1. Co3NiSi8 in Cmmm, -3% biaxial strain in the (001) plane: PBEsol cell parameter a 7.313 angstrom, length of lattice vector b 10.33 angstrom, lattice parameter c 3.852 angstrom, ρ 5.255 g/cm^3, mean distance to the closest neighbouring atom 2.249 angstrom, shortest Co–neighbor distance in the first coordination shell 2.243 angstrom
2. K2NiF4-type SnBa2O4, (001)-plane biaxial strain: +1.5%: PBEsol cell parameter a 4.226 angstrom, lattice parameter c 13.14 angstrom, ρ 6.475 g/cm^3, mean distance to the closest neighbouring atom 2.231 angstrom, shortest O–neighbor distance in the first coordination shell 2.057 angstrom, maximum distance from O to its first-shell neighbors 2.113 angstrom [expt.: SnBa2O4 (I4/mmm): density = 6.4 g/cm³ (nanostructure, experimental, nanocrystalline powder, hydrostatic in toluene); unstrained SnBa2O4 (K2MgF4 type, I4/mmm): a = 4.14, c = 13.295 Å]
3. monoclinic NbTaLuLaO8 in P2: r2SCAN cell parameter a 5.178 angstrom, length of lattice vector b 5.583 angstrom, lattice parameter c 5.371 angstrom, ρ 7.698 g/cm^3, mean distance to the closest neighbouring atom 1.985 angstrom, β angle of the conventional unit cell 96.12 °
4. monoclinic NiTa3Si4 in Pm, (001)-plane biaxial strain: -3%: PBEsol cell parameter a 4.748 angstrom, length of lattice vector b 3.631 angstrom, lattice parameter c 6.764 angstrom, ρ 10.35 g/cm^3, mean distance to the closest neighbouring atom 2.362 angstrom, shortest Ni–neighbor distance in the first coordination shell 2.172 angstrom
5. θ-TaN in P-6m2: PBEsol cell parameter a 2.926 angstrom, lattice parameter c 2.873 angstrom, ρ 15.19 g/cm^3, mean distance to the closest neighbouring atom 2.218 angstrom, shortest Ta–neighbor distance in the first coordination shell 2.218 angstrom, maximum distance from Ta to its first-shell neighbors 2.218 angstrom [expt.: a = 2.94, c = 2.89 Å (single crystal, single-crystal XRD); TaN (hexagonal, P-62m): density = 14.36 g/cm³ (theoretical density)]
6. TaNbAsP in Imm2, +1.6% uniaxial strain along [010]: r2SCAN cell parameter a 3.346 angstrom, length of lattice vector b 3.469 angstrom, lattice parameter c 11.52 angstrom, ρ 9.430 g/cm^3, mean distance to the closest neighbouring atom 2.559 angstrom, shortest Ta–neighbor distance in the first coordination shell 2.571 angstrom
7. monoclinic TiHfO4 in P2/c, uniaxial strain ∥ [001]: -1%: PBE cell parameter a 4.795 angstrom, length of lattice vector b 5.621 angstrom, lattice parameter c 5.030 angstrom, ρ 7.119 g/cm^3, mean distance to the closest neighbouring atom 1.940 angstrom, shortest Ti–neighbor distance in the first coordination shell 1.896 angstrom [expt.: unstrained TiHfO4 (Pbcn): density = 7.21 g/cm³]
8. orthorhombic Mo3NbTaTi in Cmm2: LDA cell parameter a 3.168 angstrom, length of lattice vector b 4.533 angstrom, lattice parameter c 13.13 angstrom, ρ 10.74 g/cm^3, mean distance to the closest neighbouring atom 2.686 angstrom
9. orthorhombic MoNb3N4 in Pmm2, uniaxial strain ∥ [010]: +3%: r2SCAN cell parameter a 2.924 angstrom, length of lattice vector b 5.888 angstrom, lattice parameter c 5.043 angstrom, ρ 8.237 g/cm^3, mean distance to the closest neighbouring atom 2.227 angstrom, shortest N–neighbor distance in the first coordination shell 2.219 angstrom
10. rhombohedral Al3Ba3SiGe2 in R32: PBE cell parameter a 7.568 angstrom, lattice parameter c 15.54 angstrom, ρ 4.307 g/cm^3, mean distance to the closest neighbouring atom 2.873 angstrom, shortest Si–neighbor distance in the first coordination shell 2.491 angstrom, maximum distance from Si to its first-shell neighbors 2.491 angstrom
11. orthorhombic AgMo in Cmmm, (001)-plane biaxial strain: +1.6%: PBEsol cell parameter a 3.457 angstrom, length of lattice vector b 4.080 angstrom, lattice parameter c 4.544 angstrom, ρ 10.56 g/cm^3, mean distance to the closest neighbouring atom 2.674 angstrom, shortest Mo–neighbor distance in the first coordination shell 2.674 angstrom
12. trigonal CoAgYF6 in P321: PBE+U cell parameter a 9.680 angstrom, lattice parameter c 5.042 angstrom